Calculated properties

1. NaOSY(11-20) surface (space group P3m1), 4.2 Å slab: DFT (PBEsol) computed band gap 2.70 eV
2. N3Nb2Ta, (10-10) surface slab, ~7 Å thick ({11-20} of the parent hexagonal lattice), outermost N replaced by As: r2SCAN meta-GGA computed band gap 0.00 eV
3. O2Si (space group Pna21), Cu_i[0], 24-site supercell: r2SCAN meta-GGA computed widest gap near the Fermi level 1.337 eV, computed gap between filled and empty levels 0.409 eV [experiment: undoped O2Si (quartz, P3121): band gap = 9.0 eV (approximate)]
4. Si4TaTiW2 (space group Pmm2): DFT-LDA (remark: doubtful: it includes the strain energy of another functional's geometry) formation energy -0.27 eV per atom
5. As2GaIn2P (space group Imm2), Ti_In (next to 4 As), on 1 of 10 sublattice sites: DFT (PBEsol) (remark: doubtful: the moment doesn't fit the electron count, so bands are partly filled on this k-mesh) net spin moment of the cell 0.750 μB, largest spin moment on one atom 0.682 μB
6. CdZnTe2 (space group I-42d), (110) surface, 4.5 Å film: DFT (PBEsol) electron affinity 3.25 eV
7. BC8 Sn(110) surface, hydrogen-terminated film, 5.6 Å thick: DFT (PBEsol) ionization potential 4.79 eV
8. ordered TiCl1.5Br1.5 (space group R3), nanosheet, 2-layer: PBE+D3(BJ) cleavage energy 0.25 J/m²
9. ordered In0.5Sc0.25Al0.25N(010) surface (space group Cm), 3.4 Å slab: DFT (PBE) electron affinity 3.30 eV
10. Ba2MnO6Sn (space group P-3m1): SevenNet-l3i5 (machine-learned potential) volume 16.1 Å³ per atom
11. BiSbTe3 (space group R3m), nanosheet, 2-layer: PET-OMat-S+D3(BJ) (machine-learned potential) cleavage energy 0.40 J/m²
12. zincblende GaP(110) surface, 5.8 Å slab: rSCAN ionization potential 5.75 eV [experiment: ionisation energy = 6.01 eV ((110) face)]
13. CdP2S6Sn (space group R-3), nanosheet, 2-layer: rev-vdW-DF2 mean distance to the nearest neighbour 2.199 Å, height between the outermost atoms 9.904 Å, mean spacing of the layers 6.480 Å
14. L10 FeNi: DFT (PBEsol) density of states within about 0.2 eV of the Fermi level 0.621 states/eV per atom, mean Fermi velocity 4.495 10⁵ m/s, spin polarisation near the Fermi level -35.21 %, largest spin moment on one atom 2.564 μB [experiment: FeNi (alloy, Fm-3m): ordered moment = 2.6 μB (for Fe, neutron diffuse scattering)]
15. Cu2Te2Tl(100) surface (space group I4/mmm), 7.8 Å slab: DFT (PBEsol) surface energy 0.37 J/m²
16. rutile TiO2 (space group P42/mnm), (100) surface, 11.6 Å film: DFT (PBE) mean distance to the nearest neighbour 1.888 Å, distance between the film's outermost nuclei 11.22 Å, shortest distance between two atoms 1.849 Å
17. AsBi4ClTe4 (space group C2/m), nanosheet, 1 monolayer: PBE+D3(BJ) mean distance to the nearest neighbour 3.019 Å, height between the outermost atoms 7.302 Å, lattice constant a 4.258 Å, lattice constant b 7.383 Å
18. ordered Mg0.5Cd0.5Se (space group I-42d), Cd_Mg[0], 32-atom supercell, elemental reference states: DFT (PBE) (remark: doubtful: it includes the strain energy of another functional's geometry) formation energy 1.33 eV
19. ordered NiGe0.5Si0.5(010) surface (space group P21/m), 3.4 Å slab: PW91 (remark: doubtful: it includes the strain energy of another functional's geometry) surface energy 1.50 J/m²
20. ILaO (space group P4/nmm), nanosheet, 2-layer: PBE+D3(BJ) ionization potential 6.46 eV
21. PbSe5Sn4 (space group I4/mmm), Ga_Sn (site 1 of 2), 25% Ga-doped: DFT (PBEsol) lattice constant a 4.168 Å, lattice constant c 29.60 Å, mean distance from the doped site to its 6 nearest neighbours 2.924 Å, change in volume per atom -3.712 %
22. Al5P4As (space group I-4), (100) surface, 8.7 Å film: HSE06@PBE electron affinity 4.46 eV
23. Zr2Si (space group I4/mcm): PET-MAD-S 1.6 (machine-learned potential) volume 19.6 Å³ per atom [experiment: volume = 19.39 Å³/atom (diffraction)]
24. BaO6SbTa (space group P312): DFT (PBE) mean electronic relative permittivity 3.788, long-wavelength refractive index (mean over directions) 1.946, birefringence (extraordinary less ordinary index) -0.247